Computed values

PET-OMat-S (machine-learned potential) gives orthorhombic NbNi3 (Pmmn) (-0.8% biaxial strain parallel to (010)) an average volume per atom of 12.2 Å^3/atom. Experiment gives unstrained NbNi3 (Pmmn) a volume of 12.44 Å³/atom (diffraction). r²SCAN gives rhombohedral O12WY6 (R-3) (-1.2% uniaxial deformation along [0001]) a lowest q = 0 optical phonon frequency ν_opt (minus sign if imaginary) of 112.8 cm-1. PBEsol gives tetragonal Au4Ti (I4/m) (+2.4% biaxial strain parallel to (110)) an average volume per atom of 16.9 Å^3/atom. MACE-MPA-0 (machine-learned potential) predicts that orthorhombic SnTaZr2 (Cmcm) has a lowest q = 0 optical phonon frequency ν_opt (minus sign if imaginary) of 76.02 cm-1. r²SCAN predicts that rhombohedral AlN5Sb4 (R3m) has a theoretical energy band gap of 0.19 eV. r²SCAN predicts that cubic Ba2O6SnZr (Fm-3m) (remark: doubtful: the cell and its end members may not have kept one structure) has a mixing enthalpy with respect to I4/mcm BaZrO3 and I4/mcm BaSnO3 of -25.27 meV/atom. r²SCAN predicts that tetragonal Ca2CuNSn (P4/mmm) has a ρ_0 × λ (∥ c) of 21.44 10⁻¹⁶ Ω m². SevenNet-l3i5 (machine-learned potential) gives monoclinic Cu4GeS8SiZn2 (Pm) an average volume per atom of 18.7 Å^3/atom. MACE-MPA-0 (machine-learned potential) predicts that Ni2GaZn (P63/mmc) has an average volume per atom of 13.2 Å^3/atom. PBEsol predicts that Sn5S2Se3 (I4/mmm) has a mass density of 5.891 g/cm^3, an average nearest-neighbor distance of 2.882 angstrom, a unit-cell parameter a of 4.148 angstrom, a c lattice constant of 29.31 angstrom and a mean distance between the tin site and the 6 closest atoms of 2.933 angstrom. PBEsol predicts that hexagonal Hf3Nb2Sc (P-62m) has a ΔE_f of 0.14 eV/atom. r²SCAN predicts that orthorhombic zinc metasilicate (Amm2) (remark: without LO-TO splitting) has a top zone-centre optical mode of 1003 cm-1. HSE06 predicts that trigonal BaBi2Cu2La (P-3m1) has a lowest q = 0 optical phonon frequency ν_opt (minus sign if imaginary) of 58.25 cm-1. r²SCAN gives MgMoO4 (I41/a) (remark: doubtful) a hole effective mass m_h* harmonically averaged over directions of 1.795 m₀. EAM (force field) gives monoclinic CoNi7Ti4 (P2/m) a bulk modulus of 146 GPa. HSE06 predicts that orthorhombic MgO6Pt3 (Cmmm) has a theoretical energy band gap of 1.25 eV. SevenNet-0+D3(BJ) (machine-learned potential) gives orthorhombic BrH4ILi2O2 (Pmm2) (+0.5% uniaxial deformation along [001]) an average volume per atom of 13.5 Å^3/atom. PBEsol gives monoclinic LaO8ScTa2 (C2) (-2% biaxial strain parallel to (100)) (remark: without LO-TO splitting) a top zone-centre optical mode of 805 cm-1. PET-OMat-S (machine-learned potential) gives MgY2GeO6 (R-3) a bulk modulus of 123 GPa. r²SCAN gives trigonal GeSi2 (P3m1) (+2.4% uniaxial deformation along [0001]) a strain energy of 6.605 meV/atom and a σ (uniaxial, tension positive) of 4.256 GPa. TM gives rhombohedral Hf2In2N (R-3m) a ΔE_f of -0.88 eV/atom. MS-PBEl gives hexagonal CGaW2 (P63/mmc) (at 4.5 GPa) an average volume per atom of 12.9 Å^3/atom. PBEsol gives rhombohedral AlAs2Ga4P3 (R3m) (+1.5% biaxial strain parallel to (10-10)) a theoretical minimum direct band gap of 0.975 eV. r²SCAN predicts that monoclinic Ag2O6PV (C2/m) (-2% biaxial strain parallel to (010)) has a longest V bond length in the first coordination shell of 1.690 angstrom and a strain component in the direction normal to (010) of 0.989 %.